DFT results

Q: What does RPBE give for the (001) surface of CaY6ThC10 [Pm]?
A: The adsorption energy of N by RPBE is -1.02 eV.

Task: estimate the hybrid DFT (HSE06) result for I3 P1 Sr3 [I4_132].
Answer: volume 39 Å³ per atom

Task: estimate the DFT (r2SCAN) result for the (311) facet of Ir1 Ru1 Ti2 [P4/mmm].
Answer: surface energy 2.4 J/m²

Task: estimate the GIPAW in r²SCAN-L, on the structure from r²SCAN result for Ga2SiO5 [Pnnm] (element: Ga).
Answer: mean shift of ⁷¹Ga 74 ppm and largest span of ⁷¹Ga's shielding 187 ppm

Q: What does DFT (r2SCAN) give for InPO4 [Pmn21]?
A: The shear modulus is 43 GPa and the Young's modulus is 103 GPa.

Task: estimate the RPA on RPBE's orbitals, for r²SCAN's lowest face result for L12 TiAl3 [Pm-3m].
Answer: surface energy by the RPA 1.12 J/m²

Q: What does r²SCAN+U give for Ce7 Ni2 O16 [Cmmm]?
A: The magnetic moment is 0.0 μB per atom.

Task: estimate the r²SCAN+rVV10 result for Ge1 S36 Sc5 Ta18 [P321].
Answer: bulk modulus 99 GPa

Q: What does r²SCAN+rVV10 give for Au3 Br8 K3 [C2/c]?
A: The volume is 30 Å³ per atom.

Q: What does DFT (PBEsol) give for Hf1 Re1 [Fd-3m]?
A: The volume is 17 Å³ per atom.

Task: estimate the DFT (PBEsol) result for Ir3 P2 Pt1 [I4_1md].
Answer: volume 14 Å³ per atom

Q: What does r²SCAN+rVV10 give for As1 Ca2 Li1 Se1 [P6_3/mmc]?
A: The calculated band gap is 1.6 eV.

Task: estimate the hybrid DFT (HSE06) result for Au1 Ga5 O36 Sc18 [P-3].
Answer: density 4.65 g/cm³

Q: What does hybrid DFT (HSE06) give for Cs1 S3 Se1 [C2]?
A: The calculated least direct gap is 2.34 eV.

Task: estimate the DFT (r2SCAN) result for Au1 Ga1 Zn1 [F-43m].
Answer: shear modulus 12 GPa and Young's modulus 34 GPa

Q: What does r²SCAN+U+rVV10 give for Al2 Co1 O4 [Pnma]?
A: The shear modulus is 84 GPa and the Young's modulus is 216 GPa.
As measured, Al2 Co1 O4 (Fd-3m) has a Young's modulus of 285 GPa (ceramic, 298 K, extrapolated to zero porosity).

Task: estimate the r²SCAN+rVV10 result for La3Bi5O8I8 [P4mm].
Answer: magnetic moment 0.0 μB per atom

Q: What does hybrid DFT (HSE06) give for Ba1 Ge3 O9 Zr1 [P-6c2]?
A: The calculated least direct gap is 5.67 eV and the calculated band gap with spin-orbit coupling is 5.55 eV.

Q: What does hybrid DFT (HSE06) give for ordered CaHf0.5Ti0.5O3 [P2_1/m]?
A: The calculated band gap is 4.5 eV.

Q: What does HSE06+D3 give for Ir1 Mo17 S36 [Cm]?
A: The volume is 17 Å³ per atom.

Task: estimate the RPBE result for the (10-10) facet of C4 Hf2 Mo1 Ta1 [P6_3/mmc].
Answer: adsorption energy of H by RPBE -0.67 eV, adsorption energy of N by RPBE -0.88 eV and adsorption energy of H less that of N by RPBE 0.21 eV

Q: What does DFT (r2SCAN) give for Co2 Dy1 Ga1 [Pmma]?
A: The formation energy is -0.4 eV per atom.

Q: What does DFT (r2SCAN) give for Cu1 La1 O6 Sr1 Ti1 [P2/c] (remark: the crystal is unstable)?
A: The energy to give off O2 is 0.91 eV per molecule.

Q: What does the study of adsorption in HSE06 (starting from r²SCAN+rVV10's structures) give for the (100) surface of CuGaSiTe4 [I-4] (slab: large)?
A: The adsorption energy of CO by HSE06 is -0.57 eV.

Q: What does r²SCAN+rVV10 give for the (0001) facet of Cs1 Hf1 Te2 [R-3m]?
A: The work function is 2.0 eV.

Q: What does DFT (r2SCAN) give for La1 Ru1 Sb1 Zr2 [P4/nmm] (remark: the magnetic order is undecided)?
A: The magnetic moment is 0.0 μB per atom.

Q: What does DFT (r2SCAN) give for the (100) facet of B1 Fe3 Pt1 [Pm-3m]?
A: The surface energy is 1.2 J/m².

Q: What does DFT (r2SCAN) give for N4 Sc2 Zn3 [P6_3/mmc]?
A: The density is 5.54 g/cm³, the energy above competing phases is 7 meV/atom and the cohesive energy is 4.49 eV/atom.

Task: estimate the DFT (r2SCAN) result for B2 FeSi.
Answer: calculated band gap 0.0 eV
In the lab, FeSi (P213) shows a band gap of 0.06 eV (electrical transport).

Task: estimate the DFT (PBEsol) result for the (110) facet of Hf1 N2 Sc1 [P4/mmm].
Answer: surface energy 1.6 J/m²

Task: estimate the r²SCAN+rVV10 result for the (102) surface of ZnIn2SnN4 [I-42m].
Answer: surface energy 1.8 J/m²

Task: estimate the r²SCANh result for O32 Pt1 Sn7 Sr16 [P2/m].
Answer: formation energy -2.6 eV per atom